First-principles data

Ag4 La3 Sc1 (space group Im-3m); PET-OMat-S (machine-learned potential); G_VRH: 19.29 GPa; E_Hill: 51.75 GPa; elastic stiffness coefficient c11: 75.12 GPa; elastic stiffness coefficient c12: 43.80 GPa; elastic stiffness coefficient c44: 22.18 GPa
ordered InGa0.5Al0.5O3 (space group R3); MACE-MPA-0 (machine-learned potential); G_VRH: 79.49 GPa; E_Hill: 207.9 GPa; elastic stiffness coefficient c11: 314.4 GPa; elastic stiffness coefficient c12: 152.3 GPa; elastic stiffness coefficient c13: 109.7 GPa; elastic stiffness coefficient c33: 262.8 GPa
diamond-cubic Ge (space group Fd-3m); SevenNet-l3i5 (machine-learned potential); G_VRH: 26.85 GPa; E_Hill: 70.10 GPa; elastic stiffness coefficient c11: 92.50 GPa; elastic stiffness coefficient c12: 43.93 GPa; elastic stiffness coefficient c44: 28.71 GPa; isotropic Poisson ratio (VRH): 0.306 [lab value: shear modulus 53 GPa, Young's modulus 131.9 GPa (298 K), C11 129 GPa (cubic, single crystal, 298 K), C12 47.9 GPa (diamond, single crystal), C44 67 GPa (single crystal, 293 K, ultrasonic), Poisson's ratio 0.27 (diamond, 300 K)]
ordered Si0.5Sn0.5 (space group P6_3/mmc); SevenNet-l3i5 (machine-learned potential); G_VRH: 12.42 GPa; E_Hill: 34.42 GPa; elastic stiffness coefficient c11: 51.15 GPa; elastic stiffness coefficient c12: 42.36 GPa; elastic stiffness coefficient c13: 50.56 GPa; elastic stiffness coefficient c33: 95.92 GPa
Ge2 Ni1 Pt3 Si2 (space group Pm); PET-OMat-S (machine-learned potential); G_VRH: 53.51 GPa; E_Hill: 143.3 GPa
Co6 Fe5 Pt1 (space group Pmmm); EAM (force field); G_VRH: 73.47 GPa; E_Hill: 197.0 GPa; isotropic Poisson ratio (VRH): 0.341; longitudinal wave velocity of the polycrystalline aggregate: 5.493 km s⁻¹; aggregate shear-wave velocity VS: 2.701 km s⁻¹; ΘD (elastic): 401.5 K
In3 P1 Sb2 (space group Imm2); PET-OMat-S (machine-learned potential); G_VRH: 22.13 GPa; E_Hill: 56.76 GPa; isotropic Poisson ratio (VRH): 0.282; empirically predicted hardness HV: 3.342 GPa; longitudinal wave velocity of the polycrystalline aggregate: 3.741 km s⁻¹; aggregate shear-wave velocity VS: 2.060 km s⁻¹
Al2 In1 N6 Y3 (space group P3m1); PET-OMAD-S (machine-learned potential); G_VRH: 33.84 GPa; E_Hill: 93.42 GPa; elastic stiffness coefficient c11: 191.2 GPa; elastic stiffness coefficient c12: 95.96 GPa; elastic stiffness coefficient c13: 86.06 GPa; elastic stiffness coefficient c33: 258.5 GPa
Al1 Nd2 O6 Ti1 (space group P4/mmm); MACE-MPA-0 (machine-learned potential) (remark: not the ground state); G_VRH: 93.97 GPa; E_Hill: 241.6 GPa; elastic stiffness coefficient c11: 319.7 GPa; elastic stiffness coefficient c12: 122.5 GPa; elastic stiffness coefficient c13: 128.1 GPa; elastic stiffness coefficient c33: 292.8 GPa
ordered In0.5Ga0.5P0.5Sb0.5 (space group P3m1); PET-OMAD-S (machine-learned potential); G_VRH: 26.74 GPa; E_Hill: 69.08 GPa; elastic stiffness coefficient c11: 93.10 GPa; elastic stiffness coefficient c12: 41.39 GPa; elastic stiffness coefficient c13: 29.14 GPa; elastic stiffness coefficient c33: 112.3 GPa
Fe2PtNi (space group P2/m); PET-OMat-S (machine-learned potential); G_VRH: 82.75 GPa; E_Hill: 212.6 GPa; isotropic Poisson ratio (VRH): 0.285; longitudinal wave velocity of the polycrystalline aggregate: 4.800 km s⁻¹; aggregate shear-wave velocity VS: 2.633 km s⁻¹; ΘD (elastic): 374.5 K
Cd3 Se1 Te2 (space group Imm2); PBE; G_VRH: 13.81 GPa; E_Hill: 36.98 GPa; isotropic Poisson ratio (VRH): 0.339; longitudinal wave velocity of the polycrystalline aggregate: 3.219 km s⁻¹; aggregate shear-wave velocity VS: 1.589 km s⁻¹
Cu1 Na1 Nb1 O6 Ta1 (space group R3); SevenNet-l3i5 (machine-learned potential); G_VRH: 50.22 GPa; E_Hill: 135.8 GPa; elastic stiffness coefficient c11: 241.1 GPa; elastic stiffness coefficient c12: 132.7 GPa; elastic stiffness coefficient c13: 110.6 GPa; elastic stiffness coefficient c33: 199.0 GPa
Al1 Ga2 N3 (space group I-4m2); SevenNet-l3i5 (machine-learned potential); G_VRH: 96.71 GPa; E_Hill: 245.6 GPa; elastic stiffness coefficient c11: 340.7 GPa; elastic stiffness coefficient c12: 50.05 GPa; elastic stiffness coefficient c13: 142.6 GPa; elastic stiffness coefficient c33: 245.8 GPa
Pt1 Te2 (space group Pa-3); r2SCAN (remark: doubtful); G_VRH: 33.24 GPa; E_Hill: 89.61 GPa; elastic stiffness coefficient c11: 141.6 GPa; elastic stiffness coefficient c12: 76.57 GPa; elastic stiffness coefficient c44: 33.73 GPa; isotropic Poisson ratio (VRH): 0.348
In1 Mn2 Na1 Se4 (space group I-42m); SevenNet-l3i5 (machine-learned potential); G_VRH: 9.58 GPa; E_Hill: 26.43 GPa; isotropic Poisson ratio (VRH): 0.380; longitudinal wave velocity of the polycrystalline aggregate: 3.477 km s⁻¹; aggregate shear-wave velocity VS: 1.529 km s⁻¹; ΘD (elastic): 168.1 K
Bi1 K1 Mn1 (space group P4/nmm); PBEsol; G_VRH: 14.25 GPa; E_Hill: 35.22 GPa; maximum atom-resolved spin moment: 3.856 μB; isotropic Poisson ratio (VRH): 0.236; longitudinal wave velocity of the polycrystalline aggregate: 2.691 km s⁻¹ [lab value: ordered moment 4.5 μB (for Mn, give or take 0.1, at 8.5 K, by neutron diffraction, on a powder)]
Al1 Ru1 (space group P2_13); PET-MAD-S 1.6 (machine-learned potential); G_VRH: 82.09 GPa; E_Hill: 214.7 GPa; elastic stiffness coefficient c11: 298.1 GPa; elastic stiffness coefficient c12: 130.2 GPa; elastic stiffness coefficient c44: 80.89 GPa; isotropic Poisson ratio (VRH): 0.308 [lab value: Al1 Ru1 (Pm-3m): shear modulus 106 GPa (polycrystal, experimental column of Table 8), Young's modulus 271 GPa (polycrystal, experimental column of Table 8), Poisson's ratio 0.28 (polycrystal, experimental column of Table 8)]
Mo3 P5 Ta1 W1 (space group P3m1); PET-MAD-S 1.6 (machine-learned potential); G_VRH: 126.1 GPa; E_Hill: 312.8 GPa; elastic stiffness coefficient c11: 320.9 GPa; elastic stiffness coefficient c12: 97.53 GPa; elastic stiffness coefficient c13: 144.1 GPa; elastic stiffness coefficient c33: 424.2 GPa
rock-salt LuN; PET-OMat-S (machine-learned potential); G_VRH: 135.5 GPa; E_Hill: 314.8 GPa; elastic stiffness coefficient c11: 340.1 GPa; elastic stiffness coefficient c12: 62.75 GPa; elastic stiffness coefficient c44: 133.4 GPa; isotropic Poisson ratio (VRH): 0.162
Hf1 N6 Nb1 Zr4 (space group Cm); PET-MAD-S 1.6 (machine-learned potential); G_VRH: 119.5 GPa; E_Hill: 302.6 GPa; isotropic Poisson ratio (VRH): 0.267; longitudinal wave velocity of the polycrystalline aggregate: 6.684 km s⁻¹; aggregate shear-wave velocity VS: 3.771 km s⁻¹; ΘD (elastic): 547.5 K
Y2Sc5N7 (space group R-3m); PET-MAD-S 1.6 (machine-learned potential); G_VRH: 147.2 GPa; E_Hill: 344.6 GPa; elastic stiffness coefficient c11: 363.5 GPa; elastic stiffness coefficient c12: 79.31 GPa; elastic stiffness coefficient c13: 73.36 GPa; elastic stiffness coefficient c33: 388.3 GPa
Lu4Sb3P (space group Pm-3m); PBE (remark: doubtful); G_VRH: 40.58 GPa; E_Hill: 101.2 GPa; elastic stiffness coefficient c11: 162.0 GPa; elastic stiffness coefficient c12: 19.23 GPa; elastic stiffness coefficient c44: 27.28 GPa; isotropic Poisson ratio (VRH): 0.247
ordered W0.75Mo0.25SeTe (space group Pmm2); PET-OMat-S+D3(BJ) (machine-learned potential); G_VRH: 32.69 GPa; E_Hill: 80.99 GPa; isotropic Poisson ratio (VRH): 0.239